crystal	symmetry	theory	compression modulus [GPa]	measured
RhCu3Al8	C2	MACE-MPA-0 (machine-learned potential)	117	-
HfSiS	P4/nmm	PBE	139	-
RuCo2MnNi4	P-4m2	PET-OMat-S (machine-learned potential)	168	-
Sn₃S₄Se₂	P3m1	PET-MAD-S 1.6+D3(BJ) (machine-learned potential)	39	-
fcc Ru	-	PBEsol	342	Ru (P63/mmc): bulk modulus = 320.8 GPa (300 K)
SnGe₂	P6/mmm	MACE-MPA-0 (machine-learned potential)	58	-
wurtzite CdO	P63mc	PBEsol	103	CdO (monteponite, Fm-3m): bulk modulus = 148 GPa (298 K, isothermal, K' fixed at 4)
Co₃Pd₂Ni₃	Pm	MACE-MPA-0 (machine-learned potential)	191	-
Al3AsSb2	I-4m2	PET-OMAD-S (machine-learned potential)	54	-
LaOBiTe₂	P4/nmm	PBE+D3(BJ)	56	-
rhombohedral Sb	R-3m	PBE	35	bulk modulus = 36.9 GPa (piston displacement)
PtAs₂	Pnnm	PBE	128	PtAs2 (cubic pyrite, Pa-3): bulk modulus = 224 GPa (powder, synchrotron X-ray diffraction in diamond anvil cell)